Calculated properties

formula; symmetry; case; theory; formation energy [eV per atom]; experiment
orthorhombic CoNi2In5 intermetallic; C222; -; r2SCAN meta-GGA; -0.1; -
cubic Zr2FePd intermetallic; Fm-3m; -; r2SCAN meta-GGA; -0.3; -
tetragonal strontium monotelluride; P4/nmm; -; r2SCAN+rVV10; -1.8; -
TlLaO3; Pnma; -; HSE06 hybrid DFT; -2.0; -
triclinic F4N2NiO2; P-1; -; r2SCAN+rVV10; -1.1; -
cubic FeRh3Al4 intermetallic; Im-3m; -; r2SCAN meta-GGA; -0.9; -
trigonal GaNb3N6 (gallium niobium nitride); P-3m1; -; r2SCAN meta-GGA; -0.8; -
MgTi2O5; C2/m; no spin; r2SCAN+U; -3.1; MgTi2O5 (Cmcm): formation enthalpy = -2508 kJ/mol, or -3.249 eV/atom (powder, 298 K, quoted from thermochemical tables)
tetragonal Co2Fe2Ga2NbZr; P-4m2; -; r2SCAN+rVV10; -0.3; -
tetragonal SrCuIn5 intermetallic; I4mm; no spin; r2SCAN meta-GGA; -0.3; -
trigonal Bi11C6; P-3m1; no spin; r2SCAN+rVV10; 0.1; -
hexagonal Ta3Pt4C (tantalum platinum carbide); P63/m; -; r2SCAN meta-GGA; -0.6; -
monoclinic BiCs4Cu6F22Sb; Cm; -; r2SCAN+U; -2.3; -
cubic SSc3Se3; Pm-3m; -; r2SCAN+rVV10; -1.9; -
Re3Fe4Pd; P-6m2; -; r2SCAN meta-GGA; 0.2; -
monoclinic Bi2HfNpO12Pa2; C2/m; -; HSE06 hybrid DFT; -3.0; -